[r2SCAN meta-GGA] Zr₁₂Li₂₅CN₂₃ (P1): net magnetic moment = 0.00 μB/atom
[r2SCAN meta-GGA] V₆Mg₆LiO₁₃ (R3̄): calculated least direct gap = 0.33 eV
[r2SCAN meta-GGA] Lu2MgPd2 (P4/mbm): density = 9.28 g/cm³, energy above competing phases = 2 meV/atom, cohesive energy = 4.50 eV/atom, states at Fermi level = 0.62 per eV per atom
[r²SCAN+rVV10] ordered Ga₀.₂₅Al₀.₇₅P (P2₁/c): net magnetic moment = 0.00 μB/atom
[r²SCAN+U, at the excited state's structure] calcium thioaluminate (Fddd): depth of Ce³⁺'s 5d level below the conduction band = 1.43 eV
[r2SCAN meta-GGA] AgCd2AlO4 (I-42m): share of the equilibrium shape on {001} = 3 %
[r2SCAN meta-GGA] Hf₄Sc₁₉LaN₂₄ (I4/mmm): calculated band gap = 0.00 eV
[r2SCAN meta-GGA] Ta₂Ba₅O₁₀ (Ama2): volume = 17.2 Å³/atom
[r2SCAN meta-GGA] Hf₆CN₂ (P3̄1m): volume = 15.8 Å³/atom
[HSE06 hybrid DFT] LiCu2BeAlTe4 (Pnma): calculated band gap = 1.27 eV
[HSE06 hybrid DFT] LiInSe2 (I41/amd): calculated least direct gap = 1.72 eV, calculated band gap with spin-orbit coupling = 1.05 eV; vs measured: LiInSe2 (Pna21): band gap 2.83 eV (300 K, UV-vis-NIR transmission), band gap 2.86 eV
[r2SCAN meta-GGA] Zr₃₂BC₂₄N₇ (Pmmm): calculated band gap = 0.00 eV